Calculations on Be12 Nb1 (I4/mmm) with r²SCAN yield an incompressibility of 137 GPa. Experiment gives Be12 Nb1 (I4/mmm) a bulk modulus of 177 GPa (D2b). Calculations on ordered Mg2Ge0.25Si0.75O4 (Cm) with r²SCAN yield an incompressibility of 169 GPa. With r2SCAN+U, we obtain for Cu2ZnMn(AsO4)2 (P-1) an incompressibility of 102 GPa. With r²SCAN, we obtain for Mn7Ir (Fm-3m) an incompressibility of 118 GPa. Calculations on Pd1 Se4 V1 (P-3m1) with r²SCAN yield an incompressibility of 36 GPa. With r2SCAN+U, we obtain for natisite-type Li2VSiO5 an incompressibility of 114 GPa. In experiments on it, the bulk modulus is 99 GPa (single crystal, 295 K, high-pressure single-crystal XRD to 8.5 GPa). Calculations on Bi1 Cd1 Na1 (P4/nmm) with r2SCAN+rVV10 yield an incompressibility of 28 GPa. With r2SCAN+U, we obtain for Cd1 Mn1 O3 (R-3c) an incompressibility of 205 GPa.